{"formula": "ZrMgSb", "sg": "I4/mmm", "xc": "DFT-r2SCAN", "bulk elastic modulus [GPa]": 72}
{"formula": "C17H16BrNO", "sg": "P21", "xc": "r2SCAN+rVV10", "electron effective mass along a direction 7° from [100] [m0]": 3.0, "electron effective mass along b [m0]": 3.1, "electron effective mass me* at 7° from the (001) normal [m0]": 12}
{"formula": "Ti3Mg2YS8", "sg": "R-3m", "xc": "DFT-r2SCAN", "linear pressure coefficient of Eg [meV/GPa]": -22.8, "computed volume deformation potential of the band gap aV [eV]": 1.70, "computed derivative of the smallest direct gap with respect to ln V [eV]": 1.60, "log-log slope of magnetic moment versus volume": 0.45, "bulk modulus of elasticity [GPa]": 74.3}
{"formula": "Zr2CrSe4", "sg": "C2/m", "xc": "DFT-r2SCAN", "plasma frequency ωp [eV]": 2.30, "√⟨v_F²⟩ [×10⁵ m/s]": 3.60, "product of resistivity and mean free path [×10⁻¹⁶ Ω m²]": 36.6, "min. plasma freq. [eV]": 1.33, "max. plasma freq. [eV]": 2.78, "resistivity–mean free path product along the best axis [×10⁻¹⁶ Ω m²]": 27.6}
{"formula": "Cu6La2P5", "sg": "I4/mmm", "xc": "DFT-r2SCAN", "plasma frequency ωp [eV]": 3.67, "√⟨v_F²⟩ [×10⁵ m/s]": 4.85, "product of resistivity and mean free path [×10⁻¹⁶ Ω m²]": 19.0, "min. plasma freq. [eV]": 3.62, "max. plasma freq. [eV]": 3.76, "resistivity–mean free path product along the best axis [×10⁻¹⁶ Ω m²]": 18.7}
{"formula": "NbAs", "sg": "I41md", "xc": "DFT-r2SCAN", "remark": "metallic, and in good metals electrons carry most of the heat", "ratio of bulk to shear moduli (K/G)": 1.77, "longitudinal wave velocity [km s⁻¹]": 6.17, "S-wave velocity VS [km s⁻¹]": 3.50, "average acoustic velocity [km s⁻¹]": 3.89, "θ_Debye [K]": 446, "glass limit of κ_lat [W/(m K)]": 1.1, "expt.": "Debye temperature = 450 K (Weyl semimetal phase, single crystal, calorimetric, thermal relaxation calorimetry)"}
{"formula": "PtK2SeS", "sg": "Imm2", "xc": "r2SCAN+rVV10", "DOS effective mass md* of the conduction band [m0]": 2.8, "effective density of states in the conduction band at 300 K [cm⁻³]": 1.2e+20, "CB1–CB2 separation [eV]": 2.18, "hole mass [m0]": 1.7, "valence-band density-of-states effective mass [m0]": 4.9, "NV (300 K) [cm⁻³]": 2.7e+20}
{"formula": "BiAgMg2", "sg": "P4/mmm", "xc": "DFT-r2SCAN", "L*": 89, "color coordinate a*": 1, "b*": -1, "C* value in CIELAB color space": 1}
{"formula": "IrCoSb6", "sg": "C2/m", "case": "Mössbauer signal from 121Sb nuclei", "xc": "DFT-r2SCAN", "average Mössbauer isomer shift (IS) referenced to InSb [mm/s]": -0.35}
{"formula": "Zn15Rh2Ca2", "sg": "R-3m", "xc": "DFT-r2SCAN", "EFG tensor eigenvalue Vzz for Ca [×10²¹ V/m²]": -0.86, "ηQ(Ca)": 0.00, "magnitude of the Ca quadrupole coupling constant [MHz]": 0.853, "highest Ca NQR frequency [MHz]": 0.183}
{"formula": "SnCuPt6", "sg": "Fm-3m", "xc": "DFT-r2SCAN", "mean net atomic charge of Pt from Bader analysis [e]": -0.30, "mean net atomic charge of Cu from Bader analysis [e]": 0.50, "mean net atomic charge of Sn from Bader analysis [e]": 1.28}
{"formula": "In2NiBa6", "sg": "P21/c", "xc": "DFT-r2SCAN", "Ba 5d contribution to N(EF) in states per eV per Ba atom": 0.46, "Ni 3d contribution to N(EF) in states per eV per Ni atom": 0.13, "In 5s contribution to N(EF) in states per eV per In atom": 0.019, "In 5p contribution to N(EF) in states per eV per In atom": 0.97}
{"formula": "Cs2CdSnF6", "sg": "P4/mmm", "xc": "r2SCAN shifted to the HSE06 gap", "static refractive index n(0)": 1.73, "ε∞": 2.98, "refractive index at 589 nm": 1.78, "Δn (long-wavelength limit)": 0.014, "Δn at 589 nm": 0.025, "energy at which direct absorption first reaches 1 per micrometre [eV]": 3.30}
{"formula": "OsFeRbO6", "sg": "P312", "xc": "r2SCAN+U", "minimum osmium–oxygen bond distance d_min [angstrom]": 1.85, "minimum iron–oxygen bond distance d_min [angstrom]": 2.00, "minimum rubidium–oxygen bond distance d_min [angstrom]": 2.90}
{"formula": "Ir5WSc2B2", "sg": "P4/mbm", "xc": "DFT-r2SCAN", "ρ × λ (worst axis) [×10⁻¹⁶ Ω m²]": 41.7}
{"formula": "PtIrGe6S2", "sg": "P-1", "xc": "DFT-r2SCAN", "Ir 5d contribution to N(EF) in states per eV per Ir atom": 0.20, "Pt 5d contribution to N(EF) in states per eV per Pt atom": 0.084, "Ge 4s contribution to N(EF) in states per eV per Ge atom": 0.030, "Ge 4p contribution to N(EF) in states per eV per Ge atom": 0.34, "S 3p contribution to N(EF) in states per eV per S atom": 0.21}
{"formula": "Ca5Y3Mn3Ti5O24", "sg": "P1", "xc": "r2SCAN+U", "volume per atom [Å³ per atom]": 11.2}
{"formula": "Ru5Zr4Y", "sg": "P4/mmm", "xc": "DFT-r2SCAN", "volume per atom [Å³ per atom]": 17.8}
{"formula": "Ba2GaSn3", "sg": "Cm", "xc": "DFT-r2SCAN", "density of electronic states at εF [per eV per atom]": 0.43}
{"formula": "Al4AuBa3", "sg": "Pmmn", "xc": "DFT-r2SCAN", "unscreened plasma energy of the conduction electrons [eV]": 2.11, "minimum Drude plasma frequency over polarization directions [eV]": 0.75, "ħω of the lowest plasmon [eV]": 10.18, "solar absorptivity of the opaque material [%]": 48, "daylight transmittance of a 10 nm film [%]": 30, "width of the hyperbolic frequency range [eV]": 0.00}
{"formula": "HgClO4H", "sg": "Pbcm", "xc": "r2SCAN+rVV10", "E_above_hull [meV/atom]": 131, "atomisation energy per atom [eV atom⁻¹]": 2.63, "density [g cm⁻³]": 5.33, "formation enthalpy with spin-orbit coupling [eV atom⁻¹]": -0.374}
{"formula": "K2(OH)Br", "sg": "P21/m", "xc": "DFT-r2SCAN", "E(VB) − E(VB−1) [eV]": 0.00}
{"formula": "Pd2MnIn", "sg": "P4/mmm", "xc": "DFT-r2SCAN", "net spin moment [μB/atom]": 0.00}
{"formula": "NaCuI3O9", "sg": "P-1", "xc": "DFT-r2SCAN", "NV (300 K) [cm⁻³]": 5e+20, "valence-band separation Ev1 − Ev2 within the VBM spin channel [eV]": 0.64, "absolute VBM↑–VBM↓ separation [eV]": 0.25}
{"formula": "Ir3Fe2", "sg": "R-3m", "xc": "DFT-r2SCAN", "net spin moment [μB/atom]": 0.00}
{"formula": "AlGa2Zr2", "sg": "Fdd2", "xc": "DFT-r2SCAN", "formation enthalpy [eV atom⁻¹]": -0.68}
{"formula": "GaNiAtO6", "sg": "P-31c", "xc": "r2SCAN+U", "mean Ni spin magnetic moment including the spin polarization it induces [μ_B]": 2}
{"formula": "SnSe", "sg": "Cmcm", "xc": "r2SCAN+rVV10", "average Bader volume of Sn [Å3]": 31.3, "average Bader volume of Se [Å3]": 34.7}
{"formula": "HfV4Ru5", "sg": "P4/mmm", "xc": "DFT-r2SCAN", "remark": "metallic, and in good metals electrons carry most of the heat", "ratio of bulk to shear moduli (K/G)": 2.75, "longitudinal wave velocity [km s⁻¹]": 5.82, "S-wave velocity VS [km s⁻¹]": 2.88, "average acoustic velocity [km s⁻¹]": 3.23, "θ_Debye [K]": 398, "glass limit of κ_lat [W/(m K)]": 1.1}
{"formula": "NiMnSi2", "sg": "P21", "xc": "DFT-r2SCAN", "net spin moment [μB/atom]": 0.00}
{"formula": "AlFeNaH6", "sg": "P312", "xc": "DFT-r2SCAN", "linear pressure coefficient of Eg [meV/GPa]": -5.0, "computed volume deformation potential of the band gap aV [eV]": 0.22, "computed derivative of the smallest direct gap with respect to ln V [eV]": 0.18, "bulk modulus of elasticity [GPa]": 44.4}
{"formula": "FeTlRbBr4", "sg": "P21", "xc": "r2SCAN+U+rVV10", "electron effective mass me* at 4° from the (001) normal [m0]": 10, "electron effective mass along a direction 4° from [100] [m0]": 34}